Benchmark for ZrPdAs (Pmmn)

Volume: calculated: r2SCAN 17.23 Å³/atom | expt.: 16.72 Å³/atom (diffraction)